Simulation summary

* orthorhombic ordered LaPd3As0.5P0.5 [Pmmn]: r²SCAN average net Bader charge per La atom 1.68 e, average net Bader charge per Pd atom -0.45 e, average net Bader charge per As atom -0.38 e, average net Bader charge per P atom -0.25 e
* RuIrGa2 [P4/mmm]: r²SCAN imaginary dielectric function ε_2 (interband only) at 3 eV 13, imaginary dielectric function ε_2 (interband only) at 5 eV 6.6
* trigonal TiNi3Zn2 [P-3m1]: r²SCAN distance between the nearest nickel and zinc atoms 2.46 angstrom, distance between the nearest titanium and nickel atoms 2.47 angstrom
* monoclinic Sr2CoScO6 [C2/m]: r2SCAN+U volume 11.9 Å^3/atom
* monoclinic Na2Pa2HfSe6 [C2/m]: r2SCAN+rVV10 average net Bader charge per Na atom 0.86 e, average net Bader charge per Pa atom 1.91 e, average net Bader charge per Hf atom 1.89 e, average net Bader charge per Se atom -1.24 e
* monoclinic SbO(AsO4) [C2/c]: r²SCAN volume 13.4 Å^3/atom; vs lab value: SbO(AsO4) (P212121): volume 14.04 Å³/atom (diffraction)
* Rb2Nb3Br9 [C2/m]: r2SCAN+rVV10 calculated band gap E_g 1.12 eV
* monoclinic PSe [C2/m]: r2SCAN + SOC energy separation of the spin-split valence bands 0.00 meV, α (VB spin splitting) 0.00 eV Å, conduction-band spin splitting Δ_c 0.00 meV, spin-splitting parameter α of the conduction band 0.00 eV Å
* rhombohedral Ni3Pd2AuSe8 [R3m]: r²SCAN Ni-site μ_spin magnitude (incl. SOC) 0.53 Bohr magnetons, net spin magnetisation including spin-orbit coupling 1.53 μB per formula unit
* monoclinic ZrCo3Ge2 [C2/m]: r²SCAN g(E_F) 0.49 per eV per atom
* triclinic AgMnF5 [P-1]: r2SCAN+U electric field gradient (EFG) V_zz at silver nuclei -7.53 ×10²¹ V/m², asymmetry parameter η of the Ag EFG tensor 0.63
* CaIrIn5 [P4/mmm]: r²SCAN g(E_F) 0.32 per eV per atom
* monoclinic SiBr3 [C2/m]: r2SCAN+rVV10 distance to the convex hull 5 meV/atom, energy of cohesion 3.14 eV atom⁻¹, ρ_calc 3.36 g/cm³
* HfPt5Au2 [I4/mmm]: r²SCAN g(E_F) 0.58 per eV per atom
* tetragonal K2MgBr2Cl2 [I4/mmm]: HSE calculated E_g^dir 5.83 eV, calculated fundamental gap including spin–orbit effects 5.67 eV
* monoclinic Y3Pt4Al7 [C2/m]: r²SCAN density of states at the Fermi level with spin-orbit coupling 0.44 per eV per atom, cohesive energy including spin-orbit coupling 5.22 eV atom⁻¹
* Ca10V6O25 [P-3]: r²SCAN distance to the convex hull 24 meV/atom, energy of cohesion 5.99 eV atom⁻¹, ρ_calc 3.26 g/cm³
* Ti4PtZn3 [Pmma]: r²SCAN g(E_F) 0.61 per eV per atom
* rhombohedral K2Ti(BO3)2 [R-3m]: r²SCAN hydrostatic pressure coefficient of the energy gap 15.5 meV/GPa, calculated V(dE_g/dV) -1.07 eV, calculated direct band gap deformation potential ∂E_g,dir/∂ln V -1.07 eV, B 69.2 GPa
* Y2Cu3AuGe4 [P-4m2]: r²SCAN density of states at the Fermi level with spin-orbit coupling 0.36 per eV per atom
* tetragonal AgCu2AsTe4 [I-42m]: r2SCAN+rVV10 enthalpy of formation -0.02 eV atom⁻¹
* K2Y2PuS6 [C2/m]: r2SCAN+rVV10 effective electron mass in the b direction 3.6 m₀, electron mass parallel to the a-axis 11 m₀
* hexagonal Ca3Mg2Ag3 [P63/mcm]: r²SCAN imaginary dielectric function ε_2 (interband only) at 3 eV 4.1, imaginary dielectric function ε_2 (interband only) at 5 eV 2.9
* rhombohedral Na5Ce3O8 [R-3m]: r2SCAN+U average net Bader charge per Na atom 0.87 e, average net Bader charge per Ce atom 2.21 e, average net Bader charge per O atom -1.37 e
* SrAu2GaAl [P4/nmm]: r²SCAN distance between the nearest gold and aluminum atoms 2.56 angstrom, distance between the nearest gold and gallium atoms 2.66 angstrom, distance between the nearest strontium and gold atoms 3.40 angstrom
* NiCrTe4 [P2/m]: HSE calculated band gap E_g 0.00 eV
* tetragonal Hf2Pt3Cu [P4mm]: r²SCAN R(450 nm) 43 %, R(550 nm) 40 %, R(633 nm) 33 %, R(650 nm) 32 %
* orthorhombic K3FeO4 [Pnma]: r2SCAN+U hydrostatic pressure coefficient of the energy gap 2.7 meV/GPa, calculated V(dE_g/dV) -0.10 eV, calculated direct band gap deformation potential ∂E_g,dir/∂ln V -0.10 eV, fractional change in magnetic moment per fractional change in volume 0.12, B 38.3 GPa
* orthorhombic Pd4GaSn [Pnma], Mössbauer hyperfine parameters of 119Sn: r²SCAN Sn isomer shift relative to CaSnO3 or SnO2 1.64 mm/s, Mössbauer quadrupole splitting of tin -1.15 mm/s, electric field gradient (EFG) V_zz at tin nuclei 13.6 ×10²¹ V/m², asymmetry parameter η of the Sn EFG tensor 0.33
* orthorhombic Y3CoGe2 [Pnma]: r²SCAN volume 22.3 Å^3/atom
* hexagonal Ta2V2AuC3 [P63/mmc]: r²SCAN calculated fundamental gap including spin–orbit effects 0.00 eV
* NiRu4Ir [Amm2]: r²SCAN volume 13.2 Å^3/atom